Computed values

Ge3C2 in Imm2 (at 4 GPa) was studied in r²SCAN+rVV10, where its mean density of states in a window of roughly ±0.2 eV centred on EF equals 0.130 states/eV per atom.

Within SevenNet-l3i5 (machine-learned potential), CoNi2Cu2 in R3m is found to have a bulk modulus K of 203 GPa.

Within r²SCAN+D3(BJ), Mo4S5Se3 in P3m1 (+1% biaxial strain in the (0001) plane) (remark: without LO-TO splitting) is found to have a highest-frequency Γ mode without LO–TO splitting of 461 1/cm.

Cs2AgBiIBr5 in I4mm was studied in DFT (PBE), where its theoretical Eg (direct) equals 1.996 eV.

Within PET-MAD-S 1.6 (machine-learned potential), the titanium nickel silicide TiNiSi in F-43m is found to have an atomic volume of 14.1 Å^3/atom. When TiNiSi (Pnma) is measured, the volume is 13.19 Å³/atom (diffraction).

the manganese vanadium oxide MnVO3 in R-3 (on the lattice of MnNiO3) was studied in DFT (PBE), where its net spin moment equals 0.79 μB per atom.

AgI-IV (-1.5% biaxial strain in the (001) plane) was studied in GFN1-xTB (tight binding) (remark: doubtful: it relaxed to a cell whose proportions differ from the given one's by over 8%), where its atomic volume equals 31.1 Å^3/atom. Experiment gives unstrained AgI (P6mm) a volume of 34.45 Å³/atom (diffraction).

Ge2As2Te5 in P-3m1 (+1.5% uniaxial strain along [11-20]) was studied in rev-vdW-DF2, where its atomic volume equals 27.8 Å^3/atom.

Within PET-OMat-S (machine-learned potential), the tantalum niobium tungsten carbide TaNbWC3 in P-62c is found to have a shear modulus (VRH average) of 138.8 GPa, a polycrystalline Young's modulus (Hill) of 358.4 GPa, a highest Γ-point phonon frequency of the simulation cell of 776.5 1/cm and a total-energy difference E − E(ordered P-6) of 10.64 meV/atom.

MnFe2Co in Pmmm was studied in PBE+D2 (remark: doubtful), where its net spin moment equals 0.69 μB per atom.

Within Stillinger-Weber (force field), Cd3ZnS4 in P-43m (+0.5% biaxial strain in the (001) plane) (remark: without LO-TO splitting) is found to have a highest-frequency Γ mode without LO–TO splitting of 416 1/cm.

Within LAK, SrZrO3 in Amm2 is found to have an atomic volume of 14.6 Å^3/atom. Experimentally, SrZrO3 (Pnma) has a volume of 13.79 Å³/atom (diffraction).